GeSi3C4 (P3m1), -1.5% uniaxial strain along [0001]; HSE06@PBE; calculated smallest direct gap 4.329 eV
zinc metasilicate (R32); PBEsol; lattice constant a 4.916 Å; lattice constant c 12.77 Å; density 5.271 g/cm³; mean distance to the nearest neighbour 1.838 Å [experiment: ZnSiO3 (ilmenite, R-3): density 5.253 g/cm³ (X-ray density, powder X-ray diffraction)]
A-site-ordered spinel CuGaCr₄S₈, uniaxially strained by +2% along [111]; PBE; lattice constant a 10.01 Å; density 3.965 g/cm³; mean distance to the nearest neighbour 2.341 Å; shortest distance from Cr to its first shell of neighbours 2.374 Å; longest distance from Cr to its first shell of neighbours 2.451 Å [experiment: unstrained CuGaCr4S8 (cubic breathing pyrochlore (A-site ordered spinel), F-43m): a = 9.907 Å (35 K, powder XRD)]
TaCdSe₂ (P6̄m2); SevenNet-0 (machine-learned potential); shear modulus (Hill average) 22.01 GPa; Young's modulus (Hill average) 58.20 GPa; elastic constant C11 96.37 GPa; elastic constant C12 47.81 GPa; elastic constant C13 25.91 GPa; elastic constant C33 100.1 GPa
CrFeCoCu (F4̄3m); PBEsol (remark: doubtful); density of states within about 0.2 eV of the Fermi level 1.664 states/eV per atom; mean Fermi velocity 0.999 10⁵ m/s; spin polarisation near the Fermi level 42.37 %
W₃MoSe₇Te (P3m1), uniaxially strained by +2% along [11̄00]; rev-vdW-DF2; volume 21.5 Å³ per atom
Hf₃S₄Se₂, two-dimensional crystal, uniaxial strain of +1% in the sheet plane, transverse to the shortest primitive vector; PBE; electron affinity 5.00 eV
TiSiC₂ (P3m1), -0.8% (112̄0) biaxial strain; PBEsol; lowest optical phonon at the zone centre (negative if imaginary) 201.5 cm⁻¹
TaMo₂S₃Se₃ (P3m1); LDA; density of states within about 0.2 eV of the Fermi level 0.270 states/eV per atom
HfZrSi2O8 (I-4m2), at 20 GPa; PBEsol; volume 10.0 Å³ per atom
ordered Mg₀.₇₅Zn₀.₂₅O (Pm3̄m); rigid-ion Morse (force field); shear modulus (Hill average) 103.5 GPa; Young's modulus (Hill average) 258.8 GPa; energy relative to the Cmmm structure 1.14 meV/atom
AgMoO₃ (Pm3̄m), lattice parameters set to AgNbO₃ values; r2SCAN (remark: doubtful); density of states within about 0.2 eV of the Fermi level 0.248 states/eV per atom; spin polarisation near the Fermi level 10.61 %